DFT results

When Mo1 Se1 Te1 in R3m, #160 (+2.4% (0001) biaxial strain, out-of-plane dimension fixed) is calculated with GW (G₀W₀@PBEsol), the calculated smallest direct gap is 1.489 eV.
When Ga4 S1 Se2 Te1 in P3m1, #156 is calculated with PBE+D3(BJ), the mean distance to the nearest neighbour is 2.465 Å, the lattice constant a is 3.809 Å, the lattice constant c is 15.95 Å and the mean distance from the Ga site to its 4 nearest neighbours is 2.485 Å.
Experiment gives Mg1 Te1 (F-43m) a band gap of 3.67 eV (2 K). When Mg1 Te1 in Fm-3m, #225 is calculated with GW (G₀W₀@PBE), the calculated band gap is 1.24 eV.
We ran LAK on Bi1 O6 Sc1 Sn2 in Amm2, #38 and found that its density of states within about 0.2 eV of the Fermi level is 0.412 states/eV per atom.
When Be1 Cd1 Se1 Te1 in P3m1, #156 is calculated with HSE06@PBE, the calculated band gap is 1.01 eV.
When O8 Si3 Sn1 in C2/m, #12 is calculated with DFT (LDA), the mean distance from the Sn site to its 6 nearest neighbours is 2.005 Å.
We ran DFT (PBE) on Se1 Si1 Sr3 in P3m1, #156 and found that its volume is 35.4 Å³/atom.
When Hf1 O4 V1 in R-3m, #166 is calculated with MACE-MPA-0 (machine-learned potential), the volume is 10.1 Å³/atom.